Simulation summary

Q: What does PET-OMat-S (machine-learned potential) give for NaRu3Si2 in P6/mmm?
A: The modulus of rigidity (Hill average) is 54.32 GPa, the polycrystalline Young's modulus (Hill) is 145.3 GPa, the C11 is 178.1 GPa, the C12 is 115.3 GPa, the C13 is 130.0 GPa and the C33 is 269.1 GPa.

Task: estimate the MACE-MPA-0 (machine-learned potential) result for IrPdSi2 in Pmc21.
Answer: modulus of rigidity (Hill average) 73.83 GPa, polycrystalline Young's modulus (Hill) 193.5 GPa, Poisson's ratio from the Hill-averaged bulk and shear moduli 0.310, polycrystalline P-wave velocity 5.175 km s⁻¹, speed of sound (shear waves, polycrystal) 2.715 km s⁻¹ and θD^el 369.0 K

Q: What does DFT-PBEsol give for Mg3SSe2 in I-4m2?
A: The modulus of rigidity (Hill average) is 15.99 GPa, the polycrystalline Young's modulus (Hill) is 43.45 GPa, the C11 is 78.67 GPa, the C12 is 30.43 GPa and the C13 is 45.47 GPa.

Task: estimate the PET-OMat-S (machine-learned potential) result for IrRuGeSi in Pmn21.
Answer: modulus of rigidity (Hill average) 90.56 GPa and polycrystalline Young's modulus (Hill) 236.0 GPa

Task: estimate the MACE-MPA-0 (machine-learned potential) result for Ba2TiRuO6 in C2/m.
Answer: modulus of rigidity (Hill average) 63.22 GPa, polycrystalline Young's modulus (Hill) 164.6 GPa, Poisson's ratio from the Hill-averaged bulk and shear moduli 0.302, polycrystalline P-wave velocity 5.960 km s⁻¹, speed of sound (shear waves, polycrystal) 3.175 km s⁻¹ and θD^el 440.7 K

Q: What does SevenNet-0 (machine-learned potential) give for Ni2Cu5 in R-3m?
A: The modulus of rigidity (Hill average) is 41.91 GPa, the polycrystalline Young's modulus (Hill) is 115.2 GPa, the C11 is 218.7 GPa, the C12 is 126.6 GPa, the C13 is 111.0 GPa and the C33 is 239.3 GPa.

Q: What does MACE-MPA-0 (machine-learned potential) give for TiIr2NbO8 in Cmmm?
A: The modulus of rigidity (Hill average) is 73.30 GPa, the polycrystalline Young's modulus (Hill) is 198.1 GPa, the Poisson's ratio from the Hill-averaged bulk and shear moduli is 0.352, the polycrystalline P-wave velocity is 6.364 km s⁻¹, the speed of sound (shear waves, polycrystal) is 3.045 km s⁻¹ and the θD^el is 452.5 K.

Q: What does GFN1-xTB (tight binding) give for ordered InP0.4As0.6 in Imm2?
A: The modulus of rigidity (Hill average) is 18.16 GPa, the polycrystalline Young's modulus (Hill) is 49.36 GPa, the Poisson's ratio from the Hill-averaged bulk and shear moduli is 0.359, the Vickers hardness (empirical model) is 2.743 GPa, the polycrystalline P-wave velocity is 3.978 km s⁻¹ and the speed of sound (shear waves, polycrystal) is 1.866 km s⁻¹.

Q: What does PET-OMat-S (machine-learned potential) give for Ni2CuIn3 in Cmmm?
A: The modulus of rigidity (Hill average) is 40.10 GPa, the polycrystalline Young's modulus (Hill) is 105.1 GPa, the Poisson's ratio from the Hill-averaged bulk and shear moduli is 0.311, the polycrystalline P-wave velocity is 4.245 km s⁻¹, the speed of sound (shear waves, polycrystal) is 2.225 km s⁻¹ and the θD^el is 283.0 K.

Q: What does PET-OMat-S (machine-learned potential) give for ordered In0.5Ga0.5Sb in C222?
A: The modulus of rigidity (Hill average) is 16.07 GPa, the polycrystalline Young's modulus (Hill) is 43.32 GPa, the Poisson's ratio from the Hill-averaged bulk and shear moduli is 0.348, the polycrystalline P-wave velocity is 3.192 km s⁻¹, the speed of sound (shear waves, polycrystal) is 1.541 km s⁻¹ and the θD^el is 173.5 K.

Task: estimate the MACE-MPA-0 (machine-learned potential) result for FeMoPAs in P3m1.
Answer: modulus of rigidity (Hill average) 92.42 GPa, polycrystalline Young's modulus (Hill) 237.8 GPa, C11 255.7 GPa, C12 120.9 GPa, C13 162.9 GPa and C33 287.2 GPa

Q: What does DFT-PBEsol give for AgYSi2O6 in P4/mmm (at 4 GPa)?
A: The modulus of rigidity (Hill average) is 143.9 GPa, the polycrystalline Young's modulus (Hill) is 365.5 GPa, the C11 is 410.1 GPa, the C12 is 176.6 GPa and the C13 is 207.2 GPa.

Q: What does PET-OMat-S (machine-learned potential) give for VPtSi in F-43m (on the lattice of VCoSi)?
A: The modulus of rigidity (Hill average) is 34.09 GPa, the polycrystalline Young's modulus (Hill) is 99.53 GPa, the C11 is 437.1 GPa, the C12 is 401.7 GPa and the C44 is 52.81 GPa.

Task: estimate the DFT-PBEsol result for B1 lithium chloride.
Answer: modulus of rigidity (Hill average) 23.74 GPa, polycrystalline Young's modulus (Hill) 58.14 GPa, C11 63.59 GPa, C12 20.96 GPa and C44 25.51 GPa
Experiment gives it a shear modulus of 20.04 GPa (rock salt, 300 K, Hill average of single-crystal constants, ultrasonic pulse), a Young's modulus of 47.97 GPa (NaCl structure, polycrystal, 298 K, Voigt-Reuss-Hill average of single-crystal constants, from single-crystal elastic constants), a C11 of 49.27 GPa (single crystal, 300 K), a C12 of 22.8 GPa (rock-salt, single crystal, 298 K) and a C44 of 24.95 GPa (single crystal, 300 K).

Task: estimate the DFT-PBE result for GeC3 in P-4m2.
Answer: modulus of rigidity (Hill average) 225.9 GPa, polycrystalline Young's modulus (Hill) 521.0 GPa, C11 554.9 GPa, C12 34.11 GPa and C13 122.6 GPa

Q: What does MACE-MPA-0 (machine-learned potential) give for YHg in Pm-3m (lattice fixed to that of CaHg)?
A: The modulus of rigidity (Hill average) is 19.57 GPa, the polycrystalline Young's modulus (Hill) is 51.45 GPa, the C11 is 67.22 GPa, the C12 is 35.71 GPa, the C44 is 22.63 GPa and the Poisson's ratio from the Hill-averaged bulk and shear moduli is 0.314.